Simulation summary

With DFT (PBEsol), we obtain for Al2GaYN4 in No. 12 a me* of 0.44 m₀. Calculations on GaInAsSb in No. 156 (+4.5% shear, axes [0001] and [1-100]) with DFT-LDA yield an E_strained − E_unstrained of 4.196 meV atom⁻¹ and a τ_shear of 1.080 GPa. With PBE+D3(BJ), we obtain for ReTaS2Te2 in No. 156 (-0.75% (0001) biaxial strain) an average DOS within approximately ±0.2 eV of the Fermi level of 0.863 states/eV per atom, an E_strained − E_unstrained of 0.937 meV atom⁻¹ and an avg. in-plane stress (+ = tension) of -0.951 GPa. Measurements on unstrained ZnS (P63mc) find a volume of 19.81 Å³/atom (diffraction). With revPBE+D3, we obtain for wurtzite ZnS (+2% (10-10) biaxial strain) a mean atomic volume of 20 A^3/atom. Calculations on PtCoFe2 in No. 10 with PET-OMat-S (machine-learned potential) yield a G_Hill of 70.00 GPa, a Young's modulus (Voigt–Reuss–Hill average) of 183.0 GPa, a Poisson's ratio from the Hill-averaged bulk and shear moduli of 0.307, a polycrystalline longitudinal sound velocity of 4.595 km s⁻¹, an aggregate shear-wave velocity VS of 2.423 km s⁻¹ and a θD from the mean sound velocity of 345.4 K. With DFT (PBEsol), we obtain for MgHg2Te3 in No. 156 (remark: doubtful: the k-mesh, or the interpolation on it, may be too coarse) an elastic tensor component C44 of 9.76 GPa, a Poisson's ratio from the Hill-averaged bulk and shear moduli of 0.372, a polycrystalline longitudinal sound velocity of 2.887 km s⁻¹, an aggregate shear-wave velocity VS of 1.302 km s⁻¹ and a θD from the mean sound velocity of 134.7 K. Calculations on ScLiBa2O4 in No. 123 with DFT (PBEsol) yield a crystal density of 4.801 g/cm3, an average nearest-neighbor distance ⟨dNN⟩ of 2.121 Å, an a of 4.109 Å, a unit-cell edge length c of 8.002 Å and an average nearest-neighbor distance at the 6-coordinate Sc site of 2.113 Å. With PET-OMat-S (machine-learned potential), we obtain for VNb3TaN5 in No. 8 (remark: without LO-TO splitting) an ω_max(Γ) of 658 cm⁻¹. Calculations on InPd2Gd2 in No. 127 with PBE+U yield a largest atomic spin magnetic moment of 6.930 μ_B. With HSE06@PBE, we obtain for AlGa5P3As3 in No. 8 (-2% [100] uniaxial strain) a theoretical direct band gap of 1.792 eV. With DFT (PBEsol), we obtain for PdNi6In5 in Imm2 (-1% biaxial strain in the (001) plane) a longest center-to-vertex distance in the Ni coordination polyhedron of 2.666 Å and a (001) out-of-plane strain of 0.885 %. With DFT (PBEsol), we obtain for Ge2BiSb3Te8 in No. 8 (uniaxially strained by -2.4% along [100], zero transverse strain) an E_strained − E_unstrained of 3.682 meV atom⁻¹ and a uniaxial stress (+ tensile, − compressive) of -1.608 GPa. In experiments on LaCl3 (P63/m), a = 7.48, c = 4.36 Å (hexagonal) and the density is 3.84 g/cm³ (298 K). With r2SCAN meta-GGA, we obtain for hexagonal LaCl3 in No. 176 an a of 7.524 Å, a unit-cell edge length c of 4.373 Å, a crystal density of 3.799 g/cm3, an average nearest-neighbor distance ⟨dNN⟩ of 2.953 Å, a shortest Cl–neighbor distance in the first coordination shell of 2.953 Å and a longest center-to-vertex distance in the Cl coordination polyhedron of 2.968 Å. With r2SCAN meta-GGA, we obtain for ZnCd3S3Se in No. 46 a formation enthalpy of -0.8 eV per atom. Calculations on Zn3CdS2Se2 in No. 156 with vdW-DF2 yield an orientationally averaged effective hole mass (harmonic average) of 0.250 m₀. With r2SCAN+rVV10, we obtain for MnTh2N3 in No. 12 an average DOS within approximately ±0.4 eV of the Fermi level of 0.355 states/eV per atom and a largest atomic spin magnetic moment of 2.416 μ_B.